compound  symmetry  system  experimental value  method  calculated band gap [eV]
monoclinic I₂Br  C2, monoclinic  -  -  r2SCAN+D3(BJ)  1.39
Hf2MoSiC4  P3m1  -  -  vdW-DF3-opt2  0.00
RhSeBr  P3m1  on the lattice of RhTeBr  -  DD-RSH-CAM  1.99
triclinic C₁₀H₁₂O₈  P1̄, triclinic  under an applied pressure of 4 GPa  -  HLE16  3.25
HfTiZr2O2  P1  at 1.5 GPa  -  HSE  0.00
hexagonal La₂O₃  -  +2% (112̄0) biaxial strain  unstrained La2O3 (P-3m1): band gap 5.5 eV (optical edge)  PBE0@PBE  6.39
trigonal Al₂In₂STe₃  P3m1, trigonal  +1% (0001) biaxial strain  -  HSE06+D3  1.09
cubic CdNi₄Y  F4̄3m, cubic  +0.5% (001) biaxial strain  -  DFT-LDA  0.00
tetragonal Al₃B₂Sb₅  I4̄m2, tetragonal  -1.5% (001) biaxial strain  -  MGGAC  0.73
tetragonal Pt₄Fe₂MoCu  P4/mmm, tetragonal  +1.5% (001) biaxial strain  -  HSE  0.00
chalcopyrite MgSiP₂  -  [110] axis strained uniaxially by -4.5%  unstrained MgSiP2 (chalcopyrite, I-42d): band gap 2.34 eV (UV-vis-NIR transmittance)  GW (G0W0@r2SCAN)  2.31
monoclinic In₃Al₃Ga₄P₄Sb₆  Cm, monoclinic  under an applied pressure of 3 GPa  -  HSE  0.77
He  Fm-3m  at 4 GPa  -  evGW0@r2SCAN  28.02
orthorhombic SnGa₂NiAg₂La₃  Ima2, orthorhombic  -  -  r2SCAN+rVV10  0.00
orthorhombic Ga₆AsP₅  C222, orthorhombic  -  -  r2SCANh  2.24
tetragonal ZnLaCa  I4mm, tetragonal  [100] axis strained uniaxially by -1.6%  -  vdW-DF-C09  0.00